Calculated properties

1. In<sub>3</sub>AlSb<sub>4</sub> (Cm), Cm site ordering, fraction of unlike pairs = 33%: DFT-PBEsol V/N 33.1 Å3/atom
2. Cd<sub>2</sub>SeTe (R3m): PBEsol+D3(BJ) V/N 30.1 Å3/atom
3. 6R-PbI<sub>2</sub> (R-3m): rVV10 (remark: without LO-TO splitting) highest Γ-point phonon frequency 108 1/cm [experiment: PbI2 (P-3m1): highest zone-centre phonon 93.97 cm⁻¹ (film, Raman spectroscopy)]
4. cubic perovskite PbZrO<sub>3</sub>: DFT-PBE D<sub>calc</sub> 7.840 g/cc, ⟨d<sub>NN</sub>⟩ 2.267 Å, lattice constant a 4.186 Å, average distance from the Zr site to its 6 nearest neighbors 2.093 Å [experiment: density 7.9826 g/cm³ (cubic perovskite, 520 K, X-ray density from lattice constant), a = 4.16 Å (cubic perovskite, paraelectric, 523 K)]
5. PbHfO<sub>3</sub> (R3m): DFT-PBE D<sub>calc</sub> 9.861 g/cc, ⟨d<sub>NN</sub>⟩ 2.128 Å, lattice constant a 5.879 Å, unit-cell parameter c 7.319 Å, average distance from the Hf site to its 6 nearest neighbors 2.100 Å
6. CaSnTi<sub>2</sub>O<sub>6</sub> (Pmm2): MACE-MPA-0 (machine-learned potential) bulk modulus B<sub>0</sub> 74 GPa
7. In4GaSb2As3 (R3m): PET-OMat-S (machine-learned potential) enthalpy of formation -0.18 eV/atom
8. Pd2Ni2GeSi3 (Pm), -1.5% uniaxial strain along [001]: MACE-MPA-0 (machine-learned potential) V/N 13.7 Å3/atom
9. HfZr2TiN4 (C2/m), +2% uniaxial strain along [001], other dimensions held: DFT (r2SCAN) electronic DOS in a window of about ±0.2 eV centered on the Fermi energy 0.373 states/eV per atom, energy difference ΔE with respect to the unstrained lattice 5.991 meV/atom, uniaxial stress σ (positive in tension) 8.508 GPa
10. Y<sub>4</sub>As<sub>2</sub>Te<sub>3</sub> (P-6m2): DFT (r2SCAN) V/N 31.9 Å3/atom
11. CoPd (R-3m): DFT (LDA) total magnetic moment per atom 1.06 μB per atom [experiment: CoPd (Fm-3m): saturation moment per atom 1.16 μB (extrapolated to 0 K and infinite field, magnetic induction)]
12. SnGe<sub>3</sub>S<sub>4</sub> (Cmmm): SevenNet-l3i5 (machine-learned potential) enthalpy of formation -0.24 eV/atom